DFT results

When α-cristobalite O₂Si is calculated with r²SCAN, the theoretical minimum vertical gap between the valence and conduction bands is 6.33 eV. When O2Si (P42/mnm) is measured, the optical gap is 8.75 eV (single crystal, 290 K, optical absorption threshold). We ran r2SCAN+U on CoScAlO4 (P2/m) and found that its theoretical minimum vertical gap between the valence and conduction bands is 3.47 eV. We ran HSE on monoclinic Ca₂Cl₅Rb (No. 12) and found that its theoretical minimum vertical gap between the valence and conduction bands is 6.90 eV. When monoclinic Cd₂Ga₂S₅ (No. 5) is calculated with HSE, the theoretical minimum vertical gap between the valence and conduction bands is 2.88 eV. When Al2SiS (I-42d) is calculated with HSE, the theoretical minimum vertical gap between the valence and conduction bands is 2.14 eV and the calculated density is 2.19 g/cm3. When monoclinic As₂Ge₃Te₆ (No. 8) is calculated with HSE, the theoretical minimum vertical gap between the valence and conduction bands is 0.59 eV. We ran HSE on tetragonal Cs₅HI₄ (No. 83) and found that its theoretical minimum vertical gap between the valence and conduction bands is 4.23 eV. We ran HSE on orthorhombic Ba₄O₁₀Ti₃ (No. 64) and found that its theoretical minimum vertical gap between the valence and conduction bands is 4.23 eV, its calculated density is 5.60 g/cm3 and its energy relative to competing phases is 11 meV/atom. When tetragonal Li₂N₂Ti (No. 137) is calculated with HSE, the theoretical minimum vertical gap between the valence and conduction bands is 3.62 eV. When Li3InV2O8 (C2/m) is calculated with r²SCAN, the theoretical minimum vertical gap between the valence and conduction bands is 3.64 eV. We ran HSE on monoclinic Ga₂I₆Th (No. 14) and found that its theoretical minimum vertical gap between the valence and conduction bands is 3.11 eV and its theoretical band-gap energy (incl. SOC) is 2.91 eV. We ran HSE on NaNbN2 (P2/c) and found that its theoretical minimum vertical gap between the valence and conduction bands is 2.67 eV and its theoretical band-gap energy (incl. SOC) is 2.24 eV.